Simulation summary

* Ni3Ag3Sn2 in Pm, +3.6% biaxial strain in the (001) plane: DFT (PBE) volume 17 Å3/atom
* B1 LaBi: DFT (PBE) D(E) averaged from about 0.2 eV below to about 0.2 eV above E_F 0.138 states/eV per atom, Hill-averaged shear modulus G_H 26.27 GPa, Hill-averaged Young's modulus 66.60 GPa, elastic stiffness constant C11 116.5 GPa, elastic stiffness constant C12 13.41 GPa, elastic stiffness constant C44 16.13 GPa
* ZrTi7N4 in Cm: DFT (LDA) (remark: doubtful: it includes the strain energy of another functional's geometry) heat of formation -1.6 eV/atom
* F4 Mg1 Sr1 in #123: PET-MAD-S 1.6 (machine-learned potential) (remark: without LO-TO splitting) highest phonon wavenumber at q = 0 (without LO–TO splitting) 428 cm-1
* Ba2 La1 Nb1 O6 in #38: DFT (PBE) heat of formation -2.9 eV/atom
* Cu1 Pt1 in #166, on the lattice of PtAg: DFT (PBEsol) (remark: doubtful) D(E) averaged from about 0.2 eV below to about 0.2 eV above E_F 0.478 states/eV per atom
* MgLa2TiO6 in P21/c, +3% biaxial strain in the (001) plane: DFT (PBE) unit-cell parameter a 5.747 Å, lattice parameter b 5.822 Å, lattice parameter c 9.644 Å, mass density 5.713 g/cc, average nearest-neighbor distance ⟨d_NN⟩ 2.092 Å, minimum first-shell distance around Ti 1.965 Å; vs observed: MgLa2TiO6 (P21/c): a = 5.564 Å (powder XRD, on the paper's own axes)
* ordered Li4Si0.5Ge0.5O4 in #38, -0.5% uniaxial strain along [010]: PBE+D3 calculated VBM–CBM gap 4.5 eV
* N1 Nb1 in #109: rev-vdW-DF2 bulk modulus B 319 GPa; vs observed: N1 Nb1 (hexagonal epsilon-N1 Nb1, P63/mmc): bulk modulus = 360 GPa (powder, synchrotron XRD in diamond-anvil cell)
* Co2 Mn1 Pt1 in #35, on the lattice of MnFeCo2: optB88-vdW magnetization M 1.3 μ_B/atom
* Gd1 La1 O2 S1 in #156, -3% uniaxial strain along [11-20]: DFT (PBE) maximum atom-resolved spin moment 6.772 Bohr magnetons, E(ε) − E(0) 6.898 meV/atom, σ (uniaxial, tension positive) -3.876 GPa
* Lu3V2MnGe6 in Cmmm: DFT (PBE) heat of formation -0.5 eV/atom
* Cs1 F3 Tl1 in #221: SevenNet-0 (machine-learned potential) volume 22 Å3/atom
* cubic perovskite CaZrO3, at 1.5 GPa: PBE0@PBE calculated lowest direct band-gap energy E_dir 6.361 eV
* F1 Nb1 P1 in #65, -3.6% uniaxial strain along [010]: DFT (PBEsol) longest Nb–neighbour distance in the first coordination sphere 2.166 Å, average Poisson strain 0.846 %
* rock-salt YTe in Fm-3m: PET-MAD-S 1.6 (machine-learned potential) volume 29 Å3/atom; vs observed: volume = 28.30 Å³/atom (diffraction)